DFT results

titanium monosilicide (TiSi) [No. 65] was studied in GGA-PBE (remark: without LO-TO splitting), where its highest phonon wavenumber at q = 0 (without LO–TO splitting) equals 351 1/cm. Within GFN1-xTB (tight binding), hcp silver [No. 194] (remark: without LO-TO splitting) is found to have a highest phonon wavenumber at q = 0 (without LO–TO splitting) of 160 1/cm. ScPb2TaO6 [No. 25] was studied in GGA-PBEsol (remark: without LO-TO splitting), where its highest phonon wavenumber at q = 0 (without LO–TO splitting) equals 745 1/cm. In experiments on ScPb2TaO6 (Fm-3m), the highest zone-centre phonon is 823 cm⁻¹ (single crystal, Raman scattering). Within PET-OMat-S (machine-learned potential), a two-dimensional (2D) nanosheet of ordered In0.5Ga0.5Se (uniaxially strained in-plane by +1.6%, normal to a shortest lattice vector) (remark: without LO-TO splitting) is found to have a highest phonon wavenumber at q = 0 (without LO–TO splitting) of 250 1/cm.